Simulation summary

Crystal, Space group, System, Functional, Remark, Result, experiment
CsY2CAs, No. 99, +0.5% isotropic strain within the (001) plane, revTPSS, -, calculated smallest direct gap 0.497 eV, -
FeSi, Pm-3m, -, LAK, doubtful: it includes the strain energy of another functional's geometry, formation energy 0.1 eV per atom, "FeSi (P213): formation enthalpy -78.5 kJ/mol, or -0.407 eV/atom (298 K)"
antiperovskite Mn3GaC, -, AFM stacking of FM (111) layers, PBEsol, -, density 7.619 g/cm³; mean distance to the nearest neighbour 2.036 Å, -
InGa5N6, No. 8, "+2% (001) biaxial strain, out-of-plane dimension fixed", PBE, -, mean distance to the nearest neighbour 2.001 Å; shortest distance from N to its first shell of neighbours 1.956 Å; longest distance from N to its first shell of neighbours 2.176 Å, -
ordered W0.5Mo0.5Co3, No. 123, -, PBE, doubtful, formation energy 0.0 eV per atom, -
Ta2TiCN2, No. 8, -, PBE, -, formation energy -0.9 eV per atom, -
CdHgZr2S6, R32, -0.8% biaxial strain in the (0001) plane, PBEsol, -, lattice constant a 6.554 Å; lattice constant c 17.70 Å; density 5.205 g/cm³; mean distance to the nearest neighbour 2.476 Å; shortest distance from Cd to its first shell of neighbours 2.462 Å; longest distance from Cd to its first shell of neighbours 2.462 Å, -
rock-salt ScP, Fm-3m, -, PBE, -, volume 19 Å³ per atom, volume 18.74 Å³/atom (diffraction)
TaNb5N6, No. 12, -, optB88-vdW, -, density of states within about 0.4 eV of the Fermi level 0.380 states/eV per atom, -
CSi3O8, No. 65, -, PBE, without LO-TO splitting, highest zone-center phonon frequency 932 cm⁻¹, -
RbIn3Se2, No. 164, lattice parameters set to RbAu3Se2 values, PET-OMAD-S (machine-learned potential), -, lowest optical phonon at the zone centre (negative if imaginary) -81.64 cm⁻¹, -
HfO2, C2/m, "+1.6% biaxial strain in the (100) plane, other dimensions held", r²SCAN, -, mean distance to the nearest neighbour 2.004 Å; shortest distance from O to its first shell of neighbours 1.923 Å; longest distance from O to its first shell of neighbours 2.257 Å, -
SmCo2Al3, No. 191, +0.5% isotropic strain within the (0001) plane, r²SCAN, "doubtful: the run may have ended in a false, metastable or unconverged electronic or spin state", density of states within about 0.2 eV of the Fermi level 1.753 states/eV per atom; spin polarisation near the Fermi level 37.15 %; largest spin moment on one atom 5.331 μB, -
Zn2Hg2SeSTe2, No. 25, -, PBEsol, -, formation energy -0.3 eV per atom, -
ordered Ta1.5Nb0.5O5, No. 38, pressurized to 3 GPa, PBE0@PBE, -, calculated band gap 5.6 eV, -
Ti2SnO6, No. 21, lattice parameters set to SnGe2O6 values, optB86b-vdW, -, calculated smallest direct gap 3.801 eV, -